Calculations on Zr4Pt7Ge6 (space group No. 229) with DFT (PBEsol) yield a V/N of 16.6 A^3/atom.

With DFT (r2SCAN), we obtain for TiGeO4 (space group No. 113) a V/N of 9.9 A^3/atom.

Calculations on IrNi6 (space group No. 166) with DFT (PBEsol) yield a V/N of 11.2 A^3/atom.

With MACE-MPA-0 (machine-learned potential), we obtain for HfHgGa2 (space group No. 123) a V/N of 18.5 A^3/atom.

With DFT (PBEsol), we obtain for Sr2CaCoS6 (space group No. 14) (FM spin arrangement) a V/N of 21.0 A^3/atom.

Experimentally, VRh3 (Pm-3m) has a volume of 13.66 Å³/atom (diffraction). With CHGNet 0.3.0 (machine-learned potential), we obtain for VRh3 (space group No. 221) a V/N of 13.9 A^3/atom.

With SevenNet-l3i5 (machine-learned potential), we obtain for Mg6Te5Se (space group No. 12) (-2.4% strain applied along the [010] axis) a V/N of 25.4 A^3/atom.

With DFT (r2SCAN), we obtain for La6InSn2 (space group No. 189) a V/N of 34.0 A^3/atom.